Calculated properties

Formula, Symmetry, System, Method, Result, measured
B1 HfN, -, -, r2SCAN, intraband plasma energy at the r2SCAN level 9.32 eV; r2SCAN resistivity of a square wire of width 8 nm at room temperature 21.9 uOhm cm; phonon-limited resistivity at 77 K from the Ziman formula (r2SCAN) 2.25 uOhm cm; Drude relaxation time at room temperature (r2SCAN) 3.6 fs; r2SCAN phonon-limited TCR at room temperature 0.399 % per K; resistivity anisotropy ρ_max/ρ_min (r2SCAN) 1.00, "HfN (Fm-3m): plasma energy = 7.3 eV (film, 295 K, Drude-Lorentz fit to published optical spectra)"
hexagonal CaZnSi, P6₃/mmc, -, r2SCAN, intraband plasma energy at the r2SCAN level 2.85 eV; r2SCAN resistivity of a square wire of width 8 nm at room temperature 73.4 uOhm cm; phonon-limited resistivity at 77 K from the Ziman formula (r2SCAN) 6.68 uOhm cm; Drude relaxation time at room temperature (r2SCAN) 12.7 fs; temperature coefficient of the phonon-limited resistivity at room temperature 0.371 % per K; resistivity anisotropy ρ_max/ρ_min (r2SCAN) 1.67, -
orthorhombic HfPd₅, Cmmm, -, r2SCAN, intraband plasma energy at the r2SCAN level 4.29 eV; r2SCAN resistivity of a square wire of width 8 nm at room temperature 27.7 uOhm cm; Ziman resistivity ρe-ph at T = 77 K 1.08 uOhm cm; Drude relaxation time at room temperature (r2SCAN) 41.5 fs; r2SCAN phonon-limited TCR at room temperature 0.356 % per K; resistivity anisotropy ρ_max/ρ_min (r2SCAN) 1.48, -
orthorhombic Hf₃InN, Cmcm, -, r2SCAN, intraband plasma energy at the r2SCAN level 3.80 eV; r2SCAN resistivity of a square wire of width 8 nm at room temperature 23.4 uOhm cm; phonon-limited resistivity at 77 K from the Ziman formula (r2SCAN) 5.20 uOhm cm; Drude relaxation time at room temperature (r2SCAN) 11.1 fs; temperature coefficient of the phonon-limited resistivity at room temperature 0.370 % per K; resistivity anisotropy ρ_max/ρ_min (r2SCAN) 4.66, -
orthorhombic ordered Sr₀.₂₅Ca₀.₇₅Si, Pmm2, -, r2SCAN, intraband plasma energy at the r2SCAN level 2.48 eV; r2SCAN resistivity of a square wire of width 8 nm at room temperature 47.9 uOhm cm; Ziman resistivity ρe-ph at T = 77 K 5.07 uOhm cm; Drude relaxation time at room temperature (r2SCAN) 17.2 fs; r2SCAN phonon-limited TCR at room temperature 0.388 % per K; resistivity anisotropy ρ_max/ρ_min (r2SCAN) 3.09, -
orthorhombic V₄BC₂, Cmcm, -, r2SCAN, intraband plasma energy at the r2SCAN level 2.65 eV; r2SCAN resistivity of a square wire of width 8 nm at room temperature 64.0 uOhm cm; phonon-limited resistivity at 77 K from the Ziman formula (r2SCAN) 6.76 uOhm cm; Drude scattering time τ at room temperature 10.9 fs; r2SCAN phonon-limited TCR at room temperature 0.423 % per K; resistivity anisotropy ρ_max/ρ_min (r2SCAN) 1.53, -
monoclinic Sr₂Ho₃Se₆, C2/m, -, r2SCAN, intraband plasma energy at the r2SCAN level 2.72 eV; r2SCAN resistivity of a square wire of width 8 nm at room temperature 78.5 uOhm cm; phonon-limited resistivity at 77 K from the Ziman formula (r2SCAN) 6.71 uOhm cm; Drude relaxation time at room temperature (r2SCAN) 17.7 fs; r2SCAN phonon-limited TCR at room temperature 0.353 % per K; resistivity anisotropy ρ_max/ρ_min (r2SCAN) 1.21, -
rhombohedral AgSnSe₂, R-3m, -, "the bands' velocities (r2SCAN, with PBEsol's spin-orbit correction)", intraband plasma energy at the r2SCAN level 4.78 eV, -
tetragonal Cu₃AsSe₄, I-42m, -, r2SCAN, intraband plasma energy at the r2SCAN level 1.87 eV; r2SCAN resistivity of a square wire of width 8 nm at room temperature 126.0 uOhm cm; Ziman resistivity ρe-ph at T = 77 K 13.03 uOhm cm; Drude relaxation time at room temperature (r2SCAN) 20.0 fs; r2SCAN phonon-limited TCR at room temperature 0.352 % per K; resistivity anisotropy ρ_max/ρ_min (r2SCAN) 1.23, -
orthorhombic V₃GeC, Cmcm, -, r2SCAN, intraband plasma energy at the r2SCAN level 3.10 eV; r2SCAN resistivity of a square wire of width 8 nm at room temperature 36.8 uOhm cm; phonon-limited resistivity at 77 K from the Ziman formula (r2SCAN) 5.20 uOhm cm; Drude relaxation time at room temperature (r2SCAN) 9.9 fs; r2SCAN phonon-limited TCR at room temperature 0.408 % per K; resistivity anisotropy ρ_max/ρ_min (r2SCAN) 2.77, -
trigonal NiAuBi₂, P-3m1, -, "the bands' velocities (r2SCAN, with PBEsol's spin-orbit correction)", intraband plasma energy at the r2SCAN level 4.97 eV, -
orthorhombic Sc₃Sb₂Te, Immm, -, "the bands' velocities (r2SCAN, with PBEsol's spin-orbit correction)", intraband plasma energy at the r2SCAN level 3.67 eV, -
cubic ScNi₄Sn, F-43m, -, r2SCAN, intraband plasma energy at the r2SCAN level 2.97 eV; r2SCAN resistivity of a square wire of width 8 nm at room temperature 64.4 uOhm cm; phonon-limited resistivity at 77 K from the Ziman formula (r2SCAN) 8.99 uOhm cm; Drude relaxation time at room temperature (r2SCAN) 10.8 fs; temperature coefficient of the phonon-limited resistivity at room temperature 0.359 % per K; resistivity anisotropy ρ_max/ρ_min (r2SCAN) 1.00, -
tetragonal Mg₃HfIr₄, P4/mmm, -, r2SCAN, intraband plasma energy at the r2SCAN level 6.34 eV; r2SCAN resistivity of a square wire of width 8 nm at room temperature 6.6 uOhm cm; phonon-limited resistivity at 77 K from the Ziman formula (r2SCAN) 0.81 uOhm cm; Drude relaxation time at room temperature (r2SCAN) 27.9 fs; temperature coefficient of the phonon-limited resistivity at room temperature 0.354 % per K; resistivity anisotropy ρ_max/ρ_min (r2SCAN) 1.15, -
hexagonal Zr₂CSb, P6₃/mmc, -, "the bands' velocities (r2SCAN, with PBEsol's spin-orbit correction)", intraband plasma energy at the r2SCAN level 4.79 eV, -
rhombohedral CsAuCd₂, R3m, -, "the bands' velocities (r2SCAN, with PBEsol's spin-orbit correction)", intraband plasma energy at the r2SCAN level 4.42 eV, -
orthorhombic Hf₂CuSi₄, Cmcm, -, r2SCAN, intraband plasma energy at the r2SCAN level 3.57 eV; r2SCAN resistivity of a square wire of width 8 nm at room temperature 36.9 uOhm cm; phonon-limited resistivity at 77 K from the Ziman formula (r2SCAN) 2.57 uOhm cm; Drude relaxation time at room temperature (r2SCAN) 15.8 fs; r2SCAN phonon-limited TCR at room temperature 0.400 % per K; resistivity anisotropy ρ_max/ρ_min (r2SCAN) 3.94, -
orthorhombic NiIrP, Pnma, spin-orbit: if heavy, "the bands' velocities (r2SCAN, with PBEsol's spin-orbit correction)", intraband plasma energy at the r2SCAN level 2.66 eV, -
cubic Tm₃PbC, Pm-3m, -, r2SCAN, intraband plasma energy at the r2SCAN level 3.55 eV; r2SCAN resistivity of a square wire of width 8 nm at room temperature 58.9 uOhm cm; Ziman resistivity ρe-ph at T = 77 K 5.57 uOhm cm; Drude relaxation time at room temperature (r2SCAN) 12.8 fs; r2SCAN phonon-limited TCR at room temperature 0.370 % per K; resistivity anisotropy ρ_max/ρ_min (r2SCAN) 1.00, -
CsCl-type MgTl, -, -, "the bands' velocities (r2SCAN, with PBEsol's spin-orbit correction)", intraband plasma energy at the r2SCAN level 8.50 eV, -
Sr2Ni3Ge5, Ibam, -, r2SCAN, intraband plasma energy at the r2SCAN level 3.59 eV; r2SCAN resistivity of a square wire of width 8 nm at room temperature 55.2 uOhm cm; phonon-limited resistivity at 77 K from the Ziman formula (r2SCAN) 7.12 uOhm cm; Drude scattering time τ at room temperature 9.7 fs; r2SCAN phonon-limited TCR at room temperature 0.354 % per K; resistivity anisotropy ρ_max/ρ_min (r2SCAN) 1.26, -
ScPtSi, Pnma, -, r2SCAN, intraband plasma energy at the r2SCAN level 3.85 eV; r2SCAN resistivity of a square wire of width 8 nm at room temperature 27.9 uOhm cm; phonon-limited resistivity at 77 K from the Ziman formula (r2SCAN) 4.65 uOhm cm; Drude relaxation time at room temperature (r2SCAN) 10.8 fs; temperature coefficient of the phonon-limited resistivity at room temperature 0.370 % per K; resistivity anisotropy ρ_max/ρ_min (r2SCAN) 2.67, -
Ti3MoC3, Cmcm, -, r2SCAN, intraband plasma energy at the r2SCAN level 2.98 eV; r2SCAN resistivity of a square wire of width 8 nm at room temperature 48.9 uOhm cm; phonon-limited resistivity at 77 K from the Ziman formula (r2SCAN) 3.85 uOhm cm; Drude relaxation time at room temperature (r2SCAN) 13.8 fs; r2SCAN phonon-limited TCR at room temperature 0.446 % per K; resistivity anisotropy ρ_max/ρ_min 1.53, -
monoclinic La₂Cu₇Ga₃, P2/m, -, r2SCAN, intraband plasma energy at the r2SCAN level 4.62 eV; r2SCAN resistivity of a square wire of width 8 nm at room temperature 32.4 uOhm cm; phonon-limited resistivity at 77 K from the Ziman formula (r2SCAN) 4.08 uOhm cm; Drude scattering time τ at room temperature 10.2 fs; r2SCAN phonon-limited TCR at room temperature 0.352 % per K; resistivity anisotropy ρ_max/ρ_min (r2SCAN) 1.38, -
Th2AsTe, R-3m, spin-orbit: if heavy, "the bands' velocities (r2SCAN, with PBEsol's spin-orbit correction)", intraband plasma energy at the r2SCAN level 4.12 eV, -
V4InAlC2, P-6m2, -, r2SCAN, intraband plasma energy at the r2SCAN level 3.70 eV; r2SCAN resistivity of a square wire of width 8 nm at room temperature 30.1 uOhm cm; phonon-limited resistivity at 77 K from the Ziman formula (r2SCAN) 1.76 uOhm cm; Drude relaxation time at room temperature (r2SCAN) 14.0 fs; r2SCAN phonon-limited TCR at room temperature 0.441 % per K; resistivity anisotropy ρ_max/ρ_min (r2SCAN) 2.76, -
trigonal Zr₆N, P-31m, -, r2SCAN, intraband plasma energy at the r2SCAN level 2.47 eV; r2SCAN resistivity of a square wire of width 8 nm at room temperature 100.4 uOhm cm; phonon-limited resistivity at 77 K from the Ziman formula (r2SCAN) 13.98 uOhm cm; Drude scattering time τ at room temperature 8.9 fs; r2SCAN phonon-limited TCR at room temperature 0.364 % per K; resistivity anisotropy ρ_max/ρ_min (r2SCAN) 1.24, -
C15 CaAl2, Fd-3m, -, r2SCAN, intraband plasma energy at the r2SCAN level 6.01 eV; r2SCAN resistivity of a square wire of width 8 nm at room temperature 27.1 uOhm cm; phonon-limited resistivity at 77 K from the Ziman formula (r2SCAN) 1.00 uOhm cm; Drude relaxation time at room temperature (r2SCAN) 13.4 fs; r2SCAN phonon-limited TCR at room temperature 0.389 % per K; resistivity anisotropy ρ_max/ρ_min (r2SCAN) 1.00, -
cubic HfSb, P2₁3, -, "the bands' velocities (r2SCAN, with PBEsol's spin-orbit correction)", intraband plasma energy at the r2SCAN level 3.92 eV, -
trigonal HfTa₃C₂, P-3m1, spin-orbit: if heavy, "the bands' velocities (r2SCAN, with PBEsol's spin-orbit correction)", intraband plasma energy at the r2SCAN level 3.50 eV, -
orthorhombic ScNiSi, Pnma, -, r2SCAN, intraband plasma energy at the r2SCAN level 3.38 eV; r2SCAN resistivity of a square wire of width 8 nm at room temperature 29.1 uOhm cm; Ziman resistivity ρe-ph at T = 77 K 4.75 uOhm cm; Drude relaxation time at room temperature (r2SCAN) 11.7 fs; r2SCAN phonon-limited TCR at room temperature 0.378 % per K; resistivity anisotropy ρ_max/ρ_min (r2SCAN) 3.46, -
orthorhombic YPd₄, Imma, -, r2SCAN, intraband plasma energy at the r2SCAN level 4.09 eV; r2SCAN resistivity of a square wire of width 8 nm at room temperature 23.3 uOhm cm; phonon-limited resistivity at 77 K from the Ziman formula (r2SCAN) 3.10 uOhm cm; Drude relaxation time at room temperature (r2SCAN) 19.0 fs; r2SCAN phonon-limited TCR at room temperature 0.347 % per K; resistivity anisotropy ρ_max/ρ_min (r2SCAN) 2.23, -